DFT results

DFT-HSE06 predicts that Au<sub>6</sub>PdHg (I4/mmm, tetragonal) (remark: without LO-TO splitting) has a top optical phonon of 139 cm⁻¹. DFT-HSE06 gives ZnPd<sub>2</sub>Zr (I4/mmm, tetragonal) (remark: without LO-TO splitting) a top optical phonon of 211 cm⁻¹. DFT (LDA) predicts that Zn<sub>2</sub>CaPI<sub>3</sub> (Pm, monoclinic) has a hole mass (harmonic mean over directions) of 0.651 m_e. MACE-MPA-0 (machine-learned potential) gives ZnSr<sub>2</sub>O<sub>3</sub> (Pnma, orthorhombic) (+1% biaxial strain in the (100) plane) an energy relative to the unstrained cell of 1.209 meV/atom and a mean in-plane stress, positive in tension of 1.241 GPa. DFT-r2SCAN gives CaK<sub>2</sub>Cl<sub>4</sub> (C2/m, monoclinic) a volume of 28.8 Å³ per atom. DFT-r2SCAN predicts that infinite-layer NiLaO<sub>2</sub> (-0.8% biaxial strain in the (001) plane) (remark: doubtful; without LO-TO splitting) has a top optical phonon of 571 cm⁻¹. MACE-MPA-0 (machine-learned potential) predicts that Sn<sub>2</sub>Ge<sub>3</sub>S<sub>2</sub>Se<sub>3</sub> (R3m, rhombohedral) (-2.25% uniaxial strain along [0001]) has a volume of 24.2 Å³ per atom. PET-OMat-S (machine-learned potential) gives SiO<sub>2</sub> (I4<sub>1</sub>/amd, tetragonal) (on the lattice of GeO2) (remark: without LO-TO splitting) a top optical phonon of 717 cm⁻¹. When unstrained SiO2 (rutile (stishovite), P42/mnm) is measured, the highest zone-centre phonon is 967 cm⁻¹ (Raman scattering). DFT (LDA) gives ScTeBr (C2/m, monoclinic) an energy of formation of -1.45 eV per atom. sX-LDA predicts that Pt4S2Se5Te (P3m1) has a calculated band gap of 0.00 eV. DFT-PBEsol gives Ti<sub>4</sub>AsSbBi<sub>2</sub> (P2/m, monoclinic) an elastic Debye temperature of 282.2 K. HSE12 predicts that Ir<sub>2</sub>NbTiY (I-4m2, tetragonal) has a calculated band gap of 0.00 eV. DFT-r2SCAN gives Ta5Fe (Cmmm) a lowest optical phonon at the zone centre (negative if imaginary) of 112.3 cm⁻¹. DFT-HSE06 predicts that TiZrV2N4 (P3m1) has an energy of formation of -1.30 eV per atom. LAK gives Ga4As3Bi (P-43m) an energy of formation of -0.31 eV per atom. SCAN+rVV10 predicts that CaPtSiGe2 (I4mm) (-1.2% biaxial strain in the (110) plane) has a volume of 18.3 Å³ per atom. DFT-r2SCAN predicts that SrHgSn (P63mc) (-2% uniaxial strain along [0001]) has a density of states within about 0.2 eV of the Fermi level of 0.117 states/eV per atom, an energy relative to the unstrained cell of 0.752 meV/atom and a uniaxial stress, positive in tension of -0.462 GPa. evGW@r2SCAN predicts that SnK<sub>2</sub>BrI<sub>3</sub> (Immm, orthorhombic) has a calculated smallest direct gap of 2.038 eV. DFT-r2SCAN gives AuKS<sub>2</sub> (P4/mbm, tetragonal) an energy of formation of -0.71 eV per atom. DFT (LDA) predicts that Au<sub>3</sub>AsSe<sub>4</sub> (P-43m, cubic) has an energy of formation of 0.22 eV per atom. DFT-PBEsol gives Sn3Ge8Pb (P3m1) an energy of formation of 0.12 eV per atom. DFT-r2SCAN gives SnAg<sub>2</sub>Au (P3m1, trigonal) a volume of 19.5 Å³ per atom. DFT-HSE06 predicts that Al<sub>2</sub>InN<sub>3</sub> (I-4m2, tetragonal) (+1.5% uniaxial strain along [110]) has a calculated smallest direct gap of 2.893 eV. optB88-vdW gives Ta2Pb (I4/mmm) a lowest optical phonon at the zone centre (negative if imaginary) of 111.7 cm⁻¹. DFT-PBEsol gives InAlN<sub>2</sub> (P-4m2, tetragonal) a volume of 12.8 Å³ per atom. SG4 gives Sn<sub>2</sub>InPtBa (Imm2, orthorhombic) a volume of 26.2 Å³ per atom. PET-OMat-S (machine-learned potential) gives MoTa2W3 (P-3m1) an energy of formation of -0.11 eV per atom. rVV10 gives ZnMgSi<sub>2</sub>Sb<sub>2</sub>P<sub>2</sub> (C2, monoclinic) a calculated band gap of 0.48 eV. DFT-PBEsol gives Na<sub>2</sub>GeBr<sub>4</sub> (Cmmm, orthorhombic) (on the lattice of Na2SnBr4) a lowest optical phonon at the zone centre (negative if imaginary) of -49.43 cm⁻¹, a mean electronic relative permittivity of 3.642 and a long-wavelength refractive index (mean over directions) of 1.909. DFT-r2SCAN predicts that NaAl2BiO6 (R3) has a density of 6.089 g/cm³, a mean distance to the nearest neighbour of 1.935 Å, a lattice constant a of 5.171 Å, a lattice constant c of 13.49 Å and a mean distance from the Al site to its first shell of neighbours of 1.935 Å. DFT-PBEsol gives InScN<sub>2</sub> (Cm, monoclinic) a mean electron mass of 0.26 electron masses. DFT-PBEsol gives InFeAg<sub>2</sub>O<sub>4</sub> (C2/m, monoclinic) a density of 7.003 g/cm³, a mean distance to the nearest neighbour of 2.060 Å, a lattice constant a of 5.512 Å, a lattice constant b of 3.125 Å, a lattice constant c of 12.40 Å and a β of the conventional cell of 90.10 °.